Calculated properties

Co1 Si8 W3 (space group #71) by PET-OMat-S (machine-learned potential) -> G_VRH 115.1 GPa, VRH-averaged elastic modulus E 289.6 GPa
cubic perovskite SrNbO3 by PET-OMat-S (machine-learned potential) -> G_VRH 71.26 GPa, VRH-averaged elastic modulus E 187.3 GPa, elastic constant C11 321.0 GPa, elastic constant C12 91.20 GPa, elastic constant C44 51.24 GPa, Hill-averaged Poisson ratio 0.314
cubic CaSnO3 by PET-OMAD-S (machine-learned potential) -> G_VRH 84.62 GPa, VRH-averaged elastic modulus E 215.2 GPa, elastic constant C11 313.0 GPa, elastic constant C12 79.30 GPa, elastic constant C44 68.03 GPa, Hill-averaged Poisson ratio 0.272 [expt.: CaSnO3 (Pnma): shear modulus = 89.3 GPa (powder, ultrasonic interferometry)]
Al3 Co1 Cu1 Ni1 (space group #156) by EAM (force field) -> G_VRH 21.92 GPa, VRH-averaged elastic modulus E 60.59 GPa, elastic constant C11 150.2 GPa, elastic constant C12 64.47 GPa, elastic constant C13 42.86 GPa, elastic constant C33 169.1 GPa
HfO2 (space group Pa-3) by PBEsol -> G_VRH 107.9 GPa, VRH-averaged elastic modulus E 284.1 GPa, elastic constant C12 176.4 GPa, elastic constant C44 98.62 GPa, Hill-averaged Poisson ratio 0.317 [expt.: HfO2 (P21/c): shear modulus = 109.2 GPa (powder, sonic resonance at room temperature); HfO2 (monoclinic, P21/c): Young's modulus = 240 GPa (298 K); HfO2 (phase not stated): Poisson's ratio = 0.2]
Ge1 Mg2 O6 Sn1 (space group #146) by rigid-ion Morse (force field) -> G_VRH 78.94 GPa, VRH-averaged elastic modulus E 204.2 GPa, elastic constant C11 328.6 GPa, elastic constant C12 130.4 GPa, elastic constant C13 85.11 GPa, elastic constant C33 251.2 GPa
As1 Ga3 P2 (space group #44) by GFN1-xTB (tight binding) -> G_VRH 36.29 GPa, VRH-averaged elastic modulus E 91.74 GPa, Hill-averaged Poisson ratio 0.264, empirically estimated Vickers hardness 5.479 GPa, speed of sound (longitudinal, polycrystalline) 5.205 km/s, isotropic aggregate VS 2.947 km/s
Pb1 Se1 (space group #225), fixed PbS cell by PBEsol -> G_VRH 36.26 GPa, VRH-averaged elastic modulus E 94.79 GPa, elastic constant C11 213.0 GPa, elastic constant C12 16.35 GPa, elastic constant C44 15.76 GPa, Hill-averaged Poisson ratio 0.307 [expt.: unstrained Pb1 Se1 (Fm-3m): shear modulus = 26.2 GPa (isotropic average of measured elastic constants), Young's modulus = 65.2 GPa (300 K, ultrasonic pulse-echo), Poisson's ratio = 0.29 (300 K, ultrasonic pulse-echo); unstrained Pb1 Se1 (cubic, Fm-3m): C44 = 15.53 GPa (single crystal, 298 K); unstrained Pb1 Se1 (rock salt, Fm-3m): C11 = 123.7 GPa (298 K), C12 = 19.3 GPa (298 K)]
Ag1 Co1 (space group #187) by PET-OMat-S (machine-learned potential) -> G_VRH 43.21 GPa, VRH-averaged elastic modulus E 116.2 GPa, elastic constant C11 205.7 GPa, elastic constant C12 119.2 GPa, elastic constant C13 69.20 GPa, elastic constant C33 203.1 GPa
Ru1 Si2 (space group #225), fixed NiSi2 cell by PET-OMat-S (machine-learned potential) -> G_VRH 20.68 GPa, VRH-averaged elastic modulus E 60.55 GPa, elastic constant C11 309.6 GPa, elastic constant C12 266.7 GPa, elastic constant C44 20.16 GPa
L12 TiAl3 (space group Pm-3m) by EAM (force field) -> G_VRH 22.77 GPa, VRH-averaged elastic modulus E 59.33 GPa, elastic constant C11 71.35 GPa, elastic constant C12 39.61 GPa, elastic constant C44 29.00 GPa, Hill-averaged Poisson ratio 0.303 [expt.: TiAl3 (tI8, I4/mmm): shear modulus = 93 GPa (polycrystal, average of single-crystal constants); TiAl3 (I4/mmm): Young's modulus = 215 GPa, Poisson's ratio = 0.16 (single crystal)]
Al1 Ga1 In1 P3 (space group #156), fixed InGaAlAs3 cell by PBEsol -> G_VRH 38.44 GPa, VRH-averaged elastic modulus E 89.82 GPa, elastic constant C11 99.81 GPa, elastic constant C12 19.71 GPa, elastic constant C13 13.85 GPa
Ti4AlN5 (space group R-3m) by SevenNet-l3i5 (machine-learned potential) -> G_VRH 142.6 GPa, VRH-averaged elastic modulus E 366.4 GPa, elastic constant C11 471.5 GPa, elastic constant C12 191.5 GPa, elastic constant C13 184.8 GPa, elastic constant C33 495.0 GPa
Al2 As2 Ga2 P1 Sb1 (space group #39) by GFN1-xTB (tight binding) -> G_VRH 26.73 GPa, VRH-averaged elastic modulus E 70.46 GPa, highest zone-center phonon frequency of the computed cell 386.7 1/cm, E − E(Fmm2 ordering) 7.327 meV/atom, Hill-averaged Poisson ratio 0.318, empirically estimated Vickers hardness 4.037 GPa
Ba3 K1 O9 Ru2 (space group #194) by MACE-MPA-0 (machine-learned potential) -> G_VRH 29.66 GPa, VRH-averaged elastic modulus E 76.63 GPa, elastic constant C11 106.3 GPa, elastic constant C12 48.10 GPa, elastic constant C13 34.22 GPa, elastic constant C33 107.0 GPa
Ga1 O3 Sc1 (space group #155) by MACE-MPA-0 (machine-learned potential) -> G_VRH 76.41 GPa, VRH-averaged elastic modulus E 200.4 GPa, elastic constant C11 304.9 GPa, elastic constant C12 140.8 GPa, elastic constant C13 112.0 GPa, elastic constant C33 264.6 GPa
rocksalt NbC by MACE-MPA-0 (machine-learned potential) -> G_VRH 176.4 GPa, VRH-averaged elastic modulus E 450.1 GPa, elastic constant C11 663.5 GPa, elastic constant C12 170.2 GPa, elastic constant C44 140.6 GPa [expt.: shear modulus = 188 GPa (B1, 300 K), Young's modulus = 488 GPa (room-temperature experiment of Brown et al. 1966), C11 = 620 GPa (rock salt, single crystal), C12 = 200 GPa (rock salt, single crystal), C44 = 150 GPa (rock salt, single crystal)]
Mo1 Pb2 (space group #180) by MACE-MPA-0 (machine-learned potential) -> G_VRH 30.87 GPa, VRH-averaged elastic modulus E 80.92 GPa, elastic constant C11 92.31 GPa, elastic constant C12 36.69 GPa, elastic constant C13 69.42 GPa, elastic constant C33 166.9 GPa
Hg1 Mg2 O4 Zn1 (space group #99) by SevenNet-l3i5 (machine-learned potential) -> G_VRH 33.25 GPa, VRH-averaged elastic modulus E 90.71 GPa, elastic constant C11 234.6 GPa, elastic constant C12 57.38 GPa, elastic constant C13 81.85 GPa, elastic constant C33 124.2 GPa
O3 Sn1 Zr1 (space group #160) by SevenNet-l3i5 (machine-learned potential) -> G_VRH 40.10 GPa, VRH-averaged elastic modulus E 107.2 GPa, elastic constant C11 202.2 GPa, elastic constant C12 108.1 GPa, elastic constant C13 67.36 GPa, elastic constant C33 133.3 GPa
Al6 Ta1 Ti1 (space group #65) by PET-MAD-S 1.6 (machine-learned potential) -> G_VRH 98.57 GPa, VRH-averaged elastic modulus E 228.4 GPa, Hill-averaged Poisson ratio 0.159, speed of sound (longitudinal, polycrystalline) 6.836 km/s, isotropic aggregate VS 4.354 km/s, ΘD (elastic) 570.3 K
Ga1 In1 P2 (space group #115), fixed InGaAs2 cell by PBE -> G_VRH 32.23 GPa, VRH-averaged elastic modulus E 71.90 GPa, elastic constant C11 78.38 GPa, elastic constant C12 1.48 GPa, elastic constant C13 13.73 GPa, elastic constant C33 65.72 GPa
Ag1 Se2 Tl1 (space group #160) by PET-OMat-S (machine-learned potential) -> G_VRH 10.33 GPa, VRH-averaged elastic modulus E 28.45 GPa, total-energy difference E − E_P3m1 -2.84 meV/atom, Hill-averaged Poisson ratio 0.378, speed of sound (longitudinal, polycrystalline) 2.857 km/s, isotropic aggregate VS 1.267 km/s
In1 N2 Sc1 (space group #123) by PET-OMAD-S (machine-learned potential) -> G_VRH 116.4 GPa, VRH-averaged elastic modulus E 287.7 GPa, elastic constant C11 368.8 GPa, elastic constant C12 71.31 GPa, elastic constant C13 116.2 GPa, elastic constant C33 292.1 GPa
Ge9 Pb1 (space group #160) by SevenNet-0 (machine-learned potential) -> G_VRH 9.31 GPa, VRH-averaged elastic modulus E 25.92 GPa, elastic constant C11 49.54 GPa, elastic constant C12 32.23 GPa, elastic constant C13 35.09 GPa, elastic constant C33 58.75 GPa
Ba1 O6 Sr1 Zr2 (space group #25) by PBEsol -> G_VRH 84.15 GPa, VRH-averaged elastic modulus E 213.8 GPa, Hill-averaged Poisson ratio 0.270, speed of sound (longitudinal, polycrystalline) 6.796 km/s, isotropic aggregate VS 3.813 km/s
Ba2 O6 P1 Sb1 (space group #225) by PBEsol -> G_VRH 77.10 GPa, VRH-averaged elastic modulus E 198.1 GPa, Hill-averaged Poisson ratio 0.285, speed of sound (longitudinal, polycrystalline) 6.215 km/s, isotropic aggregate VS 3.409 km/s
Ba2 Ca1 Mo1 O6 (space group #87) by PBE -> G_VRH 33.00 GPa, VRH-averaged elastic modulus E 90.01 GPa, elastic constant C11 178.4 GPa, elastic constant C12 74.33 GPa, elastic constant C13 69.05 GPa
rocksalt SnTe (space group #225) by PBEsol -> G_VRH 31.25 GPa, VRH-averaged elastic modulus E 76.99 GPa, elastic constant C11 139.0 GPa, elastic constant C12 2.30 GPa, elastic constant C44 17.36 GPa, Hill-averaged Poisson ratio 0.232 [expt.: shear modulus = 19.7 GPa (ultrasonic pulse echo), Young's modulus = 51.2 GPa (ultrasonic pulse echo), C11 = 109.3 GPa (cubic, 293 K), C12 = 2.1 GPa (cubic, 293 K), C44 = 9.69 GPa (298 K), Poisson's ratio = 0.267 (isotropic average of measured elastic constants)]
Mo2 Ti1 (space group #139) by PET-OMAD-S (machine-learned potential) -> G_VRH 65.14 GPa, VRH-averaged elastic modulus E 175.5 GPa, elastic constant C11 318.7 GPa, elastic constant C12 131.2 GPa, elastic constant C13 132.5 GPa, elastic constant C33 290.8 GPa
Al1 Cu1 O2 (space group #160) by SevenNet-l3i5 (machine-learned potential) (remark: doubtful: the cell is unstable against strain in DFT) -> G_VRH 13.18 GPa, VRH-averaged elastic modulus E 37.64 GPa, elastic constant C11 111.7 GPa, elastic constant C12 61.86 GPa, elastic constant C13 82.87 GPa, elastic constant C33 105.8 GPa
B8 Mn1 Mo1 (space group #10) by SevenNet-l3i5 (machine-learned potential) -> G_VRH 121.7 GPa, VRH-averaged elastic modulus E 310.2 GPa